First-principles data

## N2O3Zr3 [Cmcm, orthorhombic], +0.5% [001] uniaxial strain
PET-OMAD-S (machine-learned potential) results
energy difference ΔE with respect to the unstrained lattice: 0.287 meV atom⁻¹
uniaxial stress σ (positive in tension): 1.252 GPa

## Ga3O4 [Fd-3m, cubic]
PBE results
length of lattice vector a: 8.612 Å
density ρ: 5.681 g/cm^3
⟨dNN⟩: 2.051 Å

## SiC [P63/mmc]
PBEsol results
DOS within ~0.2 eV of EF: 0.113 states/eV per atom
E − E(P3m1): 707.2 meV atom⁻¹

## CoFe7 [P2/m, monoclinic], +1.6% biaxial strain parallel to (100)
PBE results
remark: doubtful
energy difference ΔE with respect to the unstrained lattice: 5.615 meV atom⁻¹

## thallium indium disulfide-II, [0001], [11-20] shear strain component = +2.25%
MACE-MPA-0 (machine-learned potential) results
lowest zone-center optical phonon frequency (negative if imaginary): 25.35 cm⁻¹

## AlInN3Sc [P3m1, trigonal], -1% biaxial strain parallel to (0001)
PBEsol results
static dielectric constant κ: 32

## gamma-titanium aluminide, -2% [100] uniaxial strain
EAM (force field) results
lowest zone-center optical phonon frequency (negative if imaginary): 271.4 cm⁻¹

## WMoN2 [P3m1], +1.5% biaxial strain in the (0001) plane, other dimensions held
PET-OMat-S (machine-learned potential) results
energy difference ΔE with respect to the unstrained lattice: 9.404 meV atom⁻¹
average of the two in-plane principal stresses (tension taken as positive): 9.545 GPa

## F7FeRbV [Cmcm, orthorhombic]
r²SCAN results
largest local magnetic moment (spin contribution): 3.980 Bohr magnetons

## wurtzite boron nitride, +2.4% strain along the [1-100] axis, no transverse cell relaxation
GW (G0W0 from PBEsol) results
calculated minimum direct energy gap: 9.731 eV
experiment: BN (hexagonal layered, P63/mmc): smallest direct gap 6.36 eV (film, 300 K, photocurrent excitation spectroscopy)

## ordered Cd0.5Zn0.5S0.5Se0.5 [Pmm2, orthorhombic], at 1 GPa
Stillinger-Weber (force field) results
cell volume per atom: 23 A^3/atom

## FePdNi2 [Pmm2], +2.25% shear strain between [010] and [100]
PBEsol results
DOS within ~0.2 eV of EF: 0.792 states/eV per atom
DOS spin polarization near EF: -62.48 %
largest local magnetic moment (spin contribution): 3.041 Bohr magnetons
energy difference ΔE with respect to the unstrained lattice: 2.429 meV atom⁻¹
shear stress σs: 2.927 GPa

## CHf2N4Zr3 [R-3m, rhombohedral], -1% biaxial strain parallel to (0001)
r²SCAN results
DOS within ~0.2 eV of EF: 0.307 states/eV per atom
energy difference ΔE with respect to the unstrained lattice: 3.777 meV atom⁻¹
average of the two in-plane principal stresses (tension taken as positive): -4.975 GPa

## SnGeO3 [C2/m], +1.5% biaxial strain in the (001) plane
PET-OMat-S+D3(BJ) (machine-learned potential) results
energy difference ΔE with respect to the unstrained lattice: 3.511 meV atom⁻¹
average of the two in-plane principal stresses (tension taken as positive): 2.771 GPa

## ordered Ge1.5Si1.5N4 [Pm, monoclinic], -2% biaxial strain parallel to (010)
PET-OMat-S (machine-learned potential) results
energy difference ΔE with respect to the unstrained lattice: 13.57 meV atom⁻¹
average of the two in-plane principal stresses (tension taken as positive): -9.465 GPa

## O4TiV [P2_1/c, monoclinic], -0.8% [100] uniaxial strain
PBE results
maximum first-shell bond length around oxygen: 1.987 Å
mean transverse strain ε_trans: 0.282 %

## calcite-type GaBO3 [R-3c], +3% biaxial strain in the (0001) plane
PBE results
out-of-plane strain ε⊥ for the (0001) orientation: -2.026 %

## gallium arsenide [P6_3/mmc, hexagonal]
SCAN results
remark: doubtful
DOS within ~0.2 eV of EF: 0.076 states/eV per atom

## Co6La5Mg11 [Cmmm, orthorhombic]
PBE results
net magnetic moment μ: 0.1 μ_B/atom

## ordered Ba0.75Sr0.25Si2 [R32, rhombohedral], +0.8% biaxial strain parallel to (11-20)
PBEsol results
unit-cell parameter c: 11.61 Å
density ρ: 4.100 g/cm^3
⟨dNN⟩: 2.714 Å
distance from strontium to the closest atom in its first coordination shell: 3.275 Å
maximum first-shell bond length around strontium: 3.348 Å
out-of-plane strain ε⊥ for the (11-20) orientation: -0.453 %

## LuO3Y [P6_3/mmc, hexagonal]
r²SCAN results
remark: doubtful
hole effective mass mh* harmonically averaged over directions: 1.148 mₑ

## InGaSb2 [P3m1], on the lattice of InAlSb2
PBEsol results
polycrystalline shear modulus in the Voigt-Reuss-Hill approximation: 23.91 GPa
isotropic Young's modulus in the Voigt–Reuss–Hill (VRH) scheme: 60.77 GPa
C11: 77.47 GPa
C12: 29.78 GPa
C13: 21.96 GPa
C33: 95.44 GPa

## AlBN2 [P3m1, trigonal]
PBE0 results
calculated minimum direct energy gap: 7.095 eV

## CSnZr2 MAX phase, -0.8% [11-20] uniaxial strain
PET-MAD-S 1.6 (machine-learned potential) results
cell volume per atom: 18 A^3/atom